First-principles data

We ran r2SCAN on 2H-BaCoO3 (P63/mmc) (remark: the magnetic order is undecided) and found that its max. atomic moment is 0.77 μB, its magnetization is 0.18 T, its absolute DOS spin polarization at EF is 100 % and its lowest energy among non-FM spin configurations, referenced to FM is 3 meV per magnetic atom. Experiment gives it an ordered moment of 0.53 μB (for Co, by neutron diffraction, on a powder). When V2RhSb3 (R-3c) is calculated with r2SCAN, the bulk modulus is 103 GPa. We ran r2SCAN on tetragonal Ba2Hg2Te3F2 (I-4m2) and found that its cell volume per atom is 30.0 Å³ per atom. When orthorhombic Cs2LiVS4 (Fddd) is calculated with PBE, the density is 2.90 g/cm³, the energy relative to competing phases is -39 meV/atom and the energy of cohesion is 3.82 eV per atom. We ran r2SCAN on trigonal K3P (P-3c1) and found that its net spin moment is 0.00 Bohr magnetons per atom. When CoSiSb (Pmn21) (no spin) is calculated with r2SCAN, the ΔHf is 0.05 eV per atom. We ran r2SCAN on hexagonal KLuHgF6 (P-6) and found that its cell volume per atom is 13.0 Å³ per atom. When InGaI2 (Pmma) is calculated with r2SCAN, the density is 5.11 g/cm³, the energy relative to competing phases is 77 meV/atom and the energy of cohesion is 2.35 eV per atom. When NpNiSi (Pnma) is calculated with r2SCAN, the max. atomic moment is 3.44 μB, the magnetization is 0.00 T, the absolute DOS spin polarization at EF is 0.0 % and the lowest energy among non-FM spin configurations, referenced to FM is -19 meV per magnetic atom. When NaPt2As2 (P21/m) is calculated with r2SCAN, the ΔHf is -0.44 eV per atom. We ran r²SCAN+rVV10 on orthorhombic Cs2PdAs2 (Cmcm) (non-spin-polarized) and found that its cell volume per atom is 33.1 Å³ per atom. We ran PBE on rhombohedral Li2FeSbO6 (R3) and found that its ΔHf is -1.43 eV per atom. When cubic YHgF3 (Pm-3m) is calculated with PBE, the density is 6.34 g/cm³, the energy relative to competing phases is 158 meV/atom and the energy of cohesion is 4.70 eV per atom. We ran r2SCAN on triclinic Na7Bi3O10 (P-1) and found that its ΔHf is -1.50 eV per atom. When hexagonal Y3Si5 is calculated with r2SCAN, the theoretical band-gap energy is 0.00 eV. When Mn2Fe5O12 (P1) is calculated with r²SCAN+U, the net spin moment is 0.00 Bohr magnetons per atom.